With GGA-PBE, we obtain for Ge3 O8 Ti1 [Pmmm, #47] a density of 5.438 g/cm³, a mean distance to the nearest neighbour of 1.914 Å, a lattice constant a of 2.913 Å, a lattice constant b of 6.418 Å, a lattice constant c of 6.432 Å and a mean distance from the Ti site to its 6 nearest neighbours of 1.955 Å. With r²SCAN, we obtain for Ba2 La1 O6 Ru1 [R-3, #148] (remark: not the ground state) a volume of 15.7 Å³ per atom. Measurements on Ba2 La1 O6 Ru1 (P-1) find a volume of 15.59 Å³/atom (diffraction). With PET-OMat-S (machine-learned potential), we obtain for Co1 Ge1 Pd1 Si1 [P4mm, #99] a formation energy of -0.29 eV per atom. With MACE-MPA-0 (machine-learned potential), we obtain for rocksalt KF (remark: without LO-TO splitting) a highest zone-center phonon frequency of 165 cm⁻¹. When KF (Fm-3m) is measured, the highest zone-centre phonon is 185.8 cm⁻¹.